Calculated properties

compound & symmetry & theory & result & measured \\
\hline
hexagonal LaYPd6 & P6_3/mmc & r²SCAN & magnetic moment 0.00 μB per atom & - \\
monoclinic NiB2O4 & C2/c & HSE06 & theoretical least direct gap 5.45 eV & - \\
rhombohedral Mg2FeTaO6 & R3 & r2SCAN+U & theoretical least direct gap 3.06 eV & - \\
monoclinic LiBe6H13 & P2_1/c & r²SCAN & magnetic moment 0.00 μB per atom & - \\
monoclinic V3S4 & C2/m & r²SCAN & volume 16.6 Å³ per atom & volume = 15.62 Å³/atom (diffraction) \\
trigonal InHfSe3 & P-3m1 & HSE06 & theoretical least direct gap 2.05 eV & - \\
hexagonal Co2As & P-62m & r²SCAN & largest atomic moment 1.66 μB; magnetisation 0.36 T; size of the spin polarisation at Fermi level 13 % & - \\
PbV2O6 & C2/m & r2SCAN+rVV10 & magnetic moment 0.00 μB per atom & - \\
orthorhombic NaCdP & Pnma & r²SCAN & density 4.41 g/cm³; energy above competing phases -96 meV/atom; cohesive energy 2.30 eV/atom & - \\
orthorhombic GaVO4 & C222_1 & r2SCAN+U & density 2.82 g/cm³ & - \\
Pb2CdF6 & P-3m1 & PBE & theoretical least direct gap 3.88 eV & - \\
orthorhombic SrB4O7 & Pmn2_1 & r²SCAN & formation energy -2.82 eV per atom & formation enthalpy = -3332.6 kJ/mol (orthorhombic, 298 K) \\